{"formula": "PdPtB", "sg": "P2/m, No. 10", "case": "+2.25% (001) biaxial strain", "xc": "r2SCAN+SOC", "density of states within about 0.2 eV of the Fermi level [states/eV per atom]": 0.283}
{"formula": "InSiS₃", "sg": "P3̄1m, No. 162", "xc": "TASK", "hole mass (harmonic mean over directions) [m_e]": 2.374}
{"formula": "Xe", "sg": "P6₃/mmc, No. 194", "case": "under 1.5 GPa", "xc": "HSE06+D3", "lattice constant a [Å]": 4.170, "lattice constant c [Å]": 6.820, "density [g/cm³]": 4.246, "mean distance to the nearest neighbour [Å]": 4.170, "observed": "Xe (solid, Fm-3m) at ambient pressure: density 3.78 g/cm³ (solid, cryogenic)"}
{"formula": "Li₂CaAg₂Bi₂", "sg": "R3̄m, No. 166", "xc": "PET-OMAD-S (machine-learned potential)", "lowest optical phonon at the zone centre (negative if imaginary) [cm⁻¹]": 36.80}
{"formula": "C₁₂H₁₂Br₄CuN₂", "sg": "P1̄, No. 2", "case": "under 2 GPa", "xc": "r2SCAN+D3(BJ)", "calculated band gap [eV]": 0.00}
{"formula": "GaSCl", "sg": "R3m, No. 160", "xc": "r2SCAN+D3(BJ)", "volume [Å³ per atom]": 23.2}
{"formula": "La₃PdNi₂", "sg": "P4/mmm, No. 123", "xc": "DFT-PBEsol", "volume [Å³ per atom]": 21.9}
{"formula": "N-Nb₂O₅", "case": "-1% (001) biaxial strain", "xc": "DFT-PBEsol", "electron effective mass [electron masses]": 0.66, "observed": "unstrained Nb2O5 (phase not stated): electron mass 3 m_e (density-of-states)"}
{"formula": "BaAl₂Mn₂O₈", "sg": "P3̄, No. 147", "xc": "LDA+U", "largest spin moment on one atom [μB]": 2.467}
{"formula": "anatase TiO₂", "case": "-0.5% axial strain in the [100] direction", "xc": "hybrid DFT (HSE06)", "calculated band gap [eV]": 3.75, "observed": "unstrained TiO2 (anatase, I41/amd): band gap 3.2 eV"}
{"formula": "HfTi₂Cu₄Si₄", "sg": "Imm2, No. 44", "case": "+1% (010) biaxial strain", "xc": "CHGNet 0.3.0 (machine-learned potential)", "volume [Å³ per atom]": 14.1}
{"formula": "Li₂TaO₃", "sg": "C2/c, No. 15", "xc": "SCAN+rVV10", "density of states within about 0.4 eV of the Fermi level [states/eV per atom]": 0.303}
{"formula": "C4H5NO3", "sg": "P212121", "case": "at 4 GPa", "xc": "r2SCAN+D3(BJ)", "calculated band gap [eV]": 4.41}
{"formula": "Rh₂CoBi", "sg": "I4/mmm, No. 139", "case": "two-up, one-down spin sequence", "xc": "DFT-PBEsol", "mean distance to the nearest neighbour [Å]": 2.741}
{"formula": "SrMgS₂O₈", "sg": "R3̄, No. 148", "xc": "DFT (r2SCAN)", "lattice constant a [Å]": 4.787, "lattice constant c [Å]": 21.20, "density [g/cm³]": 3.600, "mean distance to the nearest neighbour [Å]": 1.633}
{"formula": "Li₂UF₈", "sg": "I4/mmm, No. 139", "xc": "DFT (r2SCAN)", "volume [Å³ per atom]": 12.3}